Simulation summary

When SrNb2O6 (space group P-31m) is calculated with r2SCAN, the non-SOC r2SCAN band gap is 4.22 eV. In experiments on SrNb2O6 (P21/c), the band gap is 4.18 eV (powder, UV-vis diffuse reflectance absorption edge).

We ran r2SCAN on AgAl11O17 (space group Ama2) and found that its non-SOC r2SCAN band gap is 3.64 eV.

We ran r2SCAN on NbS2Cl2 (space group C2/m) and found that its non-SOC r2SCAN band gap is 1.65 eV. In experiments on it, the band gap is 1.89 eV (single crystal, 298 K, indirect, optical absorption).

We ran r2SCAN on orthorhombic rubidium zirconate (Rb2ZrO3) (space group No. 63) and found that its non-SOC r2SCAN band gap is 4.25 eV.

We ran r2SCAN on cubic Sr6Si2NF (space group No. 225) and found that its non-SOC r2SCAN band gap is 0.20 eV.

We ran r2SCAN on monoclinic calcium metavanadate (CaV2O6) (space group No. 12) and found that its non-SOC r2SCAN band gap is 2.96 eV.

We ran r2SCAN on monoclinic Tl2Mg3Cl8 (thallium magnesium chloride) (space group No. 12) and found that its non-SOC r2SCAN band gap is 4.56 eV.

When monoclinic CaPbSn2S4 (calcium lead tin sulfide) (space group No. 10) is calculated with r2SCAN, the non-SOC r2SCAN band gap is 0.21 eV.